DFT-PBE gives farringtonite (trimagnesium phosphate) a cell parameter a of 5.122 angstrom, a unit cell dimension b of 8.347 angstrom, a c of 8.957 angstrom and a lattice parameter β of 120.40 °. In the lab, it shows a = 5.075, b = 8.236, c = 8.831 Å (powder XRD, on the paper's own axes).

r²SCAN+D3 gives monoclinic chromium(III) chloride (remark: D3 may have made this false) a cell parameter a of 5.965 angstrom, a unit cell dimension b of 10.326 angstrom, a c of 6.090 angstrom and a lattice parameter β of 108.51 °. Measurements on it find a = 5.96, b = 10.319, c = 6.116 Å (monoclinic, powder, 293 K, neutron diffraction, on the paper's own axes).

BEEF-vdW gives Cs₂ZnGe₃S₈ (#14) (remark: it relaxed far from the starting structure) a cell parameter a of 7.430 angstrom, a unit cell dimension b of 17.351 angstrom, a c of 15.852 angstrom and a lattice parameter β of 123.19 °.

DFT (r2SCAN) predicts that antifluorite dipotassium oxide (#225) has a ΔE_f of -1.17 eV/atom. When K2O (Fm-3m) is measured, the formation enthalpy is -361.5 kJ/mol, or -1.249 eV/atom (298 K).

r²SCAN+D4 gives tetradymite-type Sb₂Te₂Se a theoretical bandgap of 0.25 eV. Experiment gives it a band gap of 0.34 eV (296 K, optical transmission).

PBE0 gives demicheleite-(Cl) (bismuth sulfochloride) (#62) (remark: it relaxed far from the starting structure) a cell parameter a of 7.694 angstrom, a unit cell dimension b of 3.975 angstrom and a c of 11.267 angstrom. In experiments on it, a = 7.75, b = 3.994, c = 9.976 Å (powder X-ray diffraction, on the paper's own axes).

hybrid DFT (HSE06) predicts that AlB2-type chromium diboride (#191) has a spin moment at the Cr site of 2.35 μB. Experiment gives CrB2 (P6/mmm) an ordered moment of 0.5 μB (for Cr, in a cycloidal order, by neutron scattering, on a very thin sample).

DFT (r2SCAN) gives PdTe2 (P-3m1) a cell parameter a of 4.070 angstrom and a c of 5.238 angstrom. Measurements on it find a = 4.037, c = 5.132 Å (merenskyite).

MS2 predicts that double perovskite Sr₂CaWO₆ (#14) has a ΔE_f of -2.86 eV/atom.

MS2 predicts that α-beryllium hydride (#72) has a C33 of 96.0 GPa, a C44 of 33.8 GPa and a C66 of 25.3 GPa.

B3LYP gives Ba2GdInSe5 (Cmc21) (on the r2SCAN+rVV10 structure) a theoretical minimum direct band gap of 2.32 eV. Measurements on it find a band gap of 2.24 eV (diffuse reflectance).

HSE06, corrected for spin-orbit coupling predicts that KLuW2O8 (C2/c) has a theoretical bandgap of 5.12 eV.

DFT (r2SCAN) gives trinickel disulfide (#155) an atomic volume of 13.1 Å³ per atom. Measurements on it find a volume of 13.60 Å³/atom (diffraction).

r²SCANh gives gamma-copper(I) chloride a high-frequency dielectric constant of 3.93. Experiment gives it an electronic permittivity of 3.57 (zincblende).

DFT (LDA) gives szomolnokite (FeSO₄·H₂O) (#15) an isotropic shear modulus of 28.3 GPa, an isotropic Young's modulus of 74.4 GPa, an isotropic Poisson's ratio of 0.313, a C11 of 188 GPa, a C12 of 79.3 GPa and a C13 of 45.9 GPa.

rVV10 gives YAG (Y3Al5O12) (Ia-3d) an isotropic shear modulus of 104 GPa, an isotropic Young's modulus of 259 GPa, an isotropic Poisson's ratio of 0.248, a C11 of 307 GPa, a C12 of 104 GPa and a C13 of 104 GPa. As measured, Y3Al5O12 (Ia-3d) has a shear modulus of 113 GPa, a Young's modulus of 290 GPa (garnet, ceramic), a Poisson's ratio of 0.25 (garnet, single crystal, average from measured elastic constants, Brillouin scattering), a C11 of 333 GPa (cubic) and a C12 of 111 GPa (single crystal).

DFT (r2SCAN) gives sulvanite copper niobium selenide (#215) a cohesive energy E_coh of 4.14 eV/atom.

RPA predicts that scheelite strontium tungstate (#88) (with r2SCAN cell and atomic positions) has a ΔE_f of -2.81 eV/atom. Experimentally, it has a formation enthalpy of -1639 kJ/mol (298 K, Barin's thermochemical tables).

AM05 predicts that Cr2GeC MAX phase (P63/mmc) has a cell parameter a of 2.890 angstrom and a c of 11.900 angstrom. Experimentally, it has a = 2.955, c = 12.107 Å (powder XRD).

MS2 predicts that BaMn2P2 (I4/mmm) has a ΔE_f of -0.86 eV/atom.

RPA predicts that GdAlO3 perovskite (Pnma) (on the r2SCAN structure) has a bulk elastic modulus of 202 GPa. Experimentally, it has a bulk modulus of 203 GPa.

r²SCAN+D3 gives pyrite iron(II) disulfide an atomic volume of 12.9 Å³ per atom. In experiments on FeS2 (Pa-3), the volume is 13.25 Å³/atom (295 K, diffraction).

rVV10 predicts that La2Zr2O7 (Fd-3m) has a bulk elastic modulus of 158 GPa. When La2Zr2O7 (Fd-3m) is measured, the bulk modulus is 168 GPa (powder, synchrotron XRD in a diamond anvil cell).

DFT (r2SCAN) gives strontium bismuth niobate (#36) (remark: the highest polar mode's) a zone-center TO phonon frequency of 885 cm⁻¹.

BLYP gives rock-salt scandium nitride (#225) a ΔE_f of -1.92 eV/atom. When it is measured, the formation enthalpy is -75 kcal/mol, or -1.63 eV/atom (298 K).

revPBE+D3 predicts that zirconium dodecaboride (#225) has a ΔE_f of -0.27 eV/atom.

rVV10 predicts that Ba₄Ge₃S₉Cl₂ (#173) has a cell parameter a of 9.865 angstrom and a c of 12.107 angstrom. In experiments on it, a = 9.82, c = 12.054 Å (hexagonal).

OFR2 predicts that palladium(II) selenide (#135) has a ΔE_f of -0.36 eV/atom.

r²SCANh predicts that Na₂Be₄(B₂O₅)(BO₃)₂ (#1) has a ΔE_f of -2.72 eV/atom.

r²SCAN+D4 predicts that ilmenite cobalt(II) titanate (remark: the highest of several in any direction; with HSE06's ε∞) has a Γ-point LO phonon wavenumber of 781 cm⁻¹.

DFT (r2SCAN) predicts that fluorite-type strontium chloride has a cell parameter a of 6.995 angstrom. As measured, it has a = 6.98 Å (C1 (fluorite or antifluorite type)).

LAK gives scandium chloride (#148) a cell parameter a of 6.427 angstrom and a c of 17.574 angstrom. Measurements on it find a = 6.384, c = 17.78 Å (BiI3 type).